Calculated properties

NaIn2LaP2 (P-3m1, #164) | BLYP | calculated energy band gap: 0.00 eV
Sr2SnH8 (C2/m), -2% biaxial strain in the (001) plane | mBJ | calculated energy band gap: 3.78 eV
Cu4TiPbS4Se2 (Cm, #8) | DFT (PBEsol) | calculated energy band gap: 0.00 eV
Sr3Hf2Se7 (I4/mmm, #139) | hybrid DFT (HSE06) | calculated energy band gap: 0.75 eV
Ba2Fe2OSe2F2 (I4/mmm, #139) | hybrid DFT (HSE06) (remark: doubtful) | calculated energy band gap: 1.95 eV
PdFeCl4 (I-4, #82), spins 90° spiral | hybrid DFT (HSE06) | calculated energy band gap: 1.73 eV
BaCo2Si (P6_3/mmc, #194), -3.6% biaxial strain in the (0001) plane, other dimensions held | HSE12 | calculated energy band gap: 0.00 eV
MnCr2SiSe6 (R3, #146), -1% biaxial strain in the (0001) plane | hybrid DFT (HSE06) | calculated energy band gap: 0.72 eV
MnPd2In (Fm-3m, #225), +3% biaxial strain in the (001) plane | hybrid DFT (HSE06) | calculated energy band gap: 0.00 eV
MnFe3PtNi3 (P-4m2, #115) | DFT (PBEsol) | calculated energy band gap: 0.00 eV
C16Cl8N2 (P-1, #2) | HSE06+D3(BJ) | calculated energy band gap: 1.85 eV
LaSn (Cmcm), +4.5% shear strain between [100] and [010] | optB86b-vdW | calculated energy band gap: 0.00 eV
ScV2B6 (P6/mmm) | HSE12 | calculated energy band gap: 0.00 eV
neon (Im-3m, #229), +1% biaxial strain in the (001) plane | DFT-LDA | calculated energy band gap: 12.00 eV; vs experiment: unstrained Ne (solid, Fm-3m): band gap = 21.6 eV
LuNi5 (P6/mmm), +3% uniaxial strain along [0001], other dimensions held | hybrid DFT (HSE06) | calculated energy band gap: 0.00 eV
C7H8O2Se (P-1, #2) | DFT (PBEsol) | calculated energy band gap: 2.44 eV
NaScTe2 (R-3m, #166) | evGW0@r2SCAN | calculated energy band gap: 2.07 eV; vs experiment: band gap = 1.2 eV (powder, optical absorption)
Nb3Hf3GeSi2 (P-62m, #189), on the lattice of Zr3Hf3GeSi2 | PBEsol+DMFT | calculated energy band gap: 0.00 eV
Ag3SO4F (P-43m, #215) | hybrid DFT (HSE06) | calculated energy band gap: 2.63 eV
KCrS2O8 (P-3) | DD-r2SCANH | calculated energy band gap: 7.38 eV
InSnO3 (P-31m, #162), -2.4% biaxial strain in the (0001) plane, other dimensions held | hybrid DFT (HSE06) | calculated energy band gap: 2.58 eV
In2Ga2BAs5 (Imm2, #44), Imm2 order with 60% unlike pairs | DFT (r2SCAN) | calculated energy band gap: 0.21 eV
krypton (P6_3/mmc, #194), at 1.5 GPa | HSE06+D3 | calculated energy band gap: 8.80 eV; vs experiment: Kr (Fm-3m) at ambient pressure: optical gap = 10.17 eV (n=1 exciton in vacuum-ultraviolet absorption)
YPd2Al3 (P6/mmm) | DFT (r2SCAN) | calculated energy band gap: 0.00 eV